## HgGeTeO6 (#149)
PBEsol results
remark: doubtful
mean electronic relative permittivity: 5.028
long-wavelength refractive index (mean over directions): 2.242

## HfMo2Se8 (hafnium molybdenum selenide) (#164)
MVS results
hole mass (harmonic mean over directions): 0.578 m_e

## Ba2TiO2S2 (#11)
r2SCAN results
electron effective mass: 1.97 electron masses

## Au3BiO6 (gold bismuth oxide) (#65)
BEEF-vdW results
volume: 14.6 Å³ per atom

## TiMo2NiSi4 (titanium molybdenum nickel silicide) (#6)
r2SCAN results
remark: doubtful: it relaxed to a cell whose proportions differ from the given one's by over 8%
density of states within about 0.2 eV of the Fermi level: 0.374 states/eV per atom

## Sc2MnAgC (P4/mmm)
BLYP results
volume: 16.7 Å³ per atom

## Ni2Se3 (nickel selenide) (#166)
rev-vdW-DF2 results
density of states within about 0.2 eV of the Fermi level: 0.481 states/eV per atom

## intermetallic Cu2In (#139)
MS-B86bl results
density of states within about 0.2 eV of the Fermi level: 0.223 states/eV per atom
mean Fermi velocity: 12.11 10⁵ m/s

## Y5PAs4 (#71), +0.8% (001) biaxial strain
PBEsol results
density of states within about 0.2 eV of the Fermi level: 0.116 states/eV per atom
energy relative to the unstrained cell: 1.449 meV/atom
mean in-plane stress, positive in tension: 1.337 GPa

## intermetallic YTiPd6 (#25)
r2SCAN+SOC results
density of states within about 0.2 eV of the Fermi level: 0.379 states/eV per atom

## ZrSnS2Se2 (#156), +2.4% (0001) biaxial strain
r2SCAN+D3(BJ) results
strain normal to the (0001) plane: -1.496 %

## intermetallic CoNi2Al3 (#164)
PBEsol results
volume: 11.6 Å³ per atom

## ZnCd3SeTe3 (#160)
PET-OMAD-S (machine-learned potential) results
formation energy: -0.39 eV per atom

## ZnB2O4 (I4/m)
HSE06+BSE results
binding energy of the lowest direct exciton: 0.913 eV
energy of the lowest bright exciton: 5.561 eV
refractive index at 589 nm with excitons: 1.763
measured: ZnB2O4 (phase not stated): refractive index = 1.643 (at 589 nm, least principal value)

## intermetallic Li2CuIn (#216)
WC results
density of states within about 0.2 eV of the Fermi level: 0.324 states/eV per atom
mean Fermi velocity: 9.938 10⁵ m/s

## MnP-type zirconium monotelluride (#62), at a pressure of 1 GPa
r2SCAN results
lattice constant a: 7.417 Å
lattice constant b: 3.793 Å
lattice constant c: 6.972 Å
density: 7.410 g/cm³
mean distance to the nearest neighbour: 2.878 Å
shortest distance from Te to its first shell of neighbours: 2.878 Å
measured: ZrTe (Pnma): a = 7.391, b = 3.772, c = 6.943 Å (293 K, diffraction, on the paper's own axes)

## intermetallic MnCo2Al3 (#123)
r2SCAN results
remark: doubtful
volume: 12.0 Å³ per atom

## Ba3Au2P4 (barium gold phosphide) (#12)
optB88-vdW results
remark: doubtful
density of states within about 0.2 eV of the Fermi level: 0.354 states/eV per atom

## intermetallic IrCoNi2Al4 (#38)
PBEsol+DMFT results
largest lasting moment of a d shell in the paramagnet: 0.269 μB
largest instantaneous moment of a d shell: 1.339 μB
mass enhancement of the quasiparticles: 1.314

## CAtN (#160), in the unit cell of CIN
r2SCAN+D3(BJ) results
remark: doubtful
electron effective mass: 0.89 electron masses

## InAl2C (indium aluminum carbide) (#194), at a pressure of 2 GPa
optB88-vdW results
density of states within about 0.2 eV of the Fermi level: 0.135 states/eV per atom

## intermetallic MoRh (#65), in the unit cell of NbRh
r2SCAN results
mean distance to the nearest neighbour: 2.630 Å
mean distance from the Mo site to its 11 nearest neighbours: 2.778 Å

## intermetallic Pd7Al (#139), +1.6% (001) biaxial strain
PBEsol results
density of states within about 0.2 eV of the Fermi level: 1.152 states/eV per atom
mean in-plane stress, positive in tension: 2.231 GPa

## Hf2ZrNbS8 (hafnium zirconium niobium sulfide) (#156), at a pressure of 2 GPa
r2SCAN+D3(BJ) results
density of states within about 0.4 eV of the Fermi level: 0.216 states/eV per atom